{"compound": "Ag₂InY₅", "space_group": "I4/mcm", "system": "Mg on the In site, 1 in 4", "method": "DFT-LDA", "DOS within ~0.4 eV of E_F [states/eV per atom]": 1.293}
{"compound": "TaNbVW", "system": "(110) film, about 11 Å thick, with Ti for the outermost Nb", "method": "HSE", "DOS within ~0.2 eV of E_F [states/eV per atom]": 1.007}
{"compound": "Y5Si3", "space_group": "P63/mcm", "system": "Ag substituting for Y (8-fold site), 1 in 30", "method": "r2SCAN+rVV10", "energy of substitution [eV]": 1.71}
{"compound": "copper(I) tetracyanoborate", "space_group": "P-43m", "system": "Hg on the B site, 1 in 4", "method": "GGA-PBEsol", "M_tot per cell [μ_B]": 1, "maximum site-projected spin moment [μ_B]": 0.186}
{"compound": "Sc₆Se₈Zr", "space_group": "I4/mmm", "system": "neutral vacancy on the Se sublattice (6-fold site), 30-atom cell", "method": "r²SCAN", "mean outward relaxation of the nearest neighbours around the defect [angstrom]": -0.007, "greatest distance moved by any host atom [angstrom]": 0.122}
{"compound": "Hg₄ScY", "space_group": "P-1", "method": "PET-OMat-S (machine-learned potential)", "V/N [Å³ per atom]": 23.6}
{"compound": "MnPrSi", "space_group": "P4/nmm", "method": "r²SCAN", "remark": "doubtful", "V/N [Å³ per atom]": 21.6}
{"compound": "AlAs₂Ga₄P₃", "space_group": "Cm", "system": "neutral antisite Al on the As sublattice (next to 2 Al and 2 Ga), 30-atom cell", "method": "DFT-LDA", "remark": "doubtful", "M_tot per cell [μ_B]": 0.352, "maximum site-projected spin moment [μ_B]": 0.112}
{"compound": "Co₂Pt", "space_group": "Pnma", "system": "(100)-oriented surface, 7.7 Å film", "method": "HSE", "remark": "doubtful: it includes the strain energy of another functional's geometry", "surface energy [J/m2]": 2.00}
{"compound": "zinc-blende indium nitride", "system": "Er on the In site, 1 in 16", "method": "GGA-PBEsol", "a-axis lattice constant [angstrom]": 4.997, "average distance from the impurity site to the 4 nearest atoms [angstrom]": 2.201, "relative change in volume per atom [%]": 0.600}
{"compound": "As₂CoHfY", "space_group": "P6₃mc", "method": "B3PW91", "remark": "doubtful", "calculated maximum bandgap in the neighbourhood of the Fermi energy [eV]": 0.628, "calculated occupied-unoccupied gap [eV]": 0.628}
{"compound": "Hf₂MgPt₄Zn", "space_group": "R-3m", "method": "HSE", "remark": "doubtful: it includes the strain energy of another functional's geometry", "E_f [eV per atom]": -1.05}
{"compound": "V5S8", "space_group": "C2/m", "system": "Mo substituting for V (site 2 of 3), 1 in 10", "method": "vdW-DF2", "DOS within ~0.4 eV of E_F [states/eV per atom]": 0.638, "spin polarization near E_F [%]": 25.42, "maximum site-projected spin moment [μ_B]": 1.612}
{"compound": "NiAuIn2", "space_group": "P-3m1", "system": "(11-20) surface, 8.3 Å film", "method": "AM05", "DOS within ~0.2 eV of E_F [states/eV per atom]": 0.434}
{"compound": "AlAs₂B₂Sb", "space_group": "P3m1", "method": "HSE", "V/N [Å³ per atom]": 18.1}
{"compound": "Be₆NiZn", "space_group": "R-3m", "system": "Fe on the Be site (next to 10 Be, 1 Ni and 3 Zn), 1 in 24", "method": "r2SCAN+rVV10", "DOS within ~0.4 eV of E_F [states/eV per atom]": 0.224, "spin polarization near E_F [%]": -5.07, "M_tot per cell [μ_B]": 2.663, "maximum site-projected spin moment [μ_B]": 2.196}
{"compound": "InSbSe", "system": "Te substituting for Sb (site 2 of 2) in a sheet, 1 in 12", "method": "r²SCAN", "a-axis lattice constant [angstrom]": 4.121, "unit-cell parameter b [angstrom]": 6.904, "distance between the outermost atomic planes [angstrom]": 4.258, "average distance from the impurity site to the 3 nearest atoms [angstrom]": 2.885, "areal strain based on area per atom [%]": 1.235}
{"compound": "palmierite-type Ba₃Nb₂O₈", "method": "mBEEF", "calculated maximum bandgap in the neighbourhood of the Fermi energy [eV]": 5.376, "calculated occupied-unoccupied gap [eV]": 5.376}
{"compound": "Cu2HgSnS2Se2", "space_group": "Fmm2", "system": "Cl substituting for Se, 25% Cl", "method": "HSE", "calculated occupied-unoccupied gap [eV]": 0.029, "M_tot per cell [μ_B]": 0.994, "maximum site-projected spin moment [μ_B]": 0.219}
{"compound": "alpha-tin", "space_group": "Fd-3m", "system": "substitutional Co, 1 in 32", "method": "r2SCAN+rVV10", "energy of substitution [eV]": 1.92}
{"compound": "AsSSbSc₂Te₅", "system": "free-standing 2D crystal", "method": "r²SCAN", "E_mix (reference: Sc₂Sb₂STe₅ and Sc₂As₂STe₅ sheets of the same type) [meV/atom]": 6.715}
{"compound": "Hf2TiVO8", "space_group": "Pmmm", "method": "DFT-LDA", "DOS within ~0.4 eV of E_F [states/eV per atom]": 0.245, "spin polarization near E_F [%]": 94.87, "maximum site-projected spin moment [μ_B]": 0.978}
{"compound": "α-copper(II) orthovanadate", "system": "Nb on the vanadium site, 1 in 4", "method": "r²SCAN", "calculated maximum bandgap in the neighbourhood of the Fermi energy [eV]": 0.763, "calculated occupied-unoccupied gap [eV]": 0.763, "experiment": "undoped Cu3V2O8 (P-1): band gap = 2.18 eV (powder, diffuse reflectance)"}
{"compound": "Cd₂HgMg₂S₅", "space_group": "P1", "method": "HSE", "calculated maximum bandgap in the neighbourhood of the Fermi energy [eV]": 2.348, "calculated occupied-unoccupied gap [eV]": 2.348}
{"compound": "HfZrTi6Ge4", "space_group": "Amm2", "method": "rev-vdW-DF2", "remark": "doubtful: it includes the strain energy of another functional's geometry", "formation energy referenced to the I4mm phases of ZrTi₃Ge₂ and HfTi₃Ge₂ [meV/atom]": 0.230}
{"compound": "AgAu₄Cu₂Sn₅", "space_group": "P3m1", "system": "neutral antisite Ag on the Sn sublattice (site 5 of 5), 36-atom cell", "method": "DFT-LDA", "DOS within ~0.4 eV of E_F [states/eV per atom]": 0.374}
{"compound": "I₄MgV", "space_group": "P2/m", "method": "r2SCAN+D3(BJ)", "E_f [eV per atom]": -1.28}
{"compound": "AgAu₂Pd₇Sn₂", "space_group": "Cm", "method": "HSE", "V/N [Å³ per atom]": 16.5}
{"compound": "Ge₆MgNi₆", "space_group": "P6/mmm", "method": "DFT-LDA", "remark": "doubtful: it includes the strain energy of another functional's geometry", "E_f [eV per atom]": -0.24}
{"compound": "strontium tungstate", "space_group": "Cmc2₁", "method": "HSE", "calculated lowest direct band-gap energy E_dir [eV]": 3.901}
{"compound": "BaBiS2F", "space_group": "P4/nmm", "method": "HSE", "V/N [Å³ per atom]": 24.8}
{"compound": "Sn4P7N", "space_group": "R3", "method": "GGA-PBEsol", "V/N [Å³ per atom]": 19.6}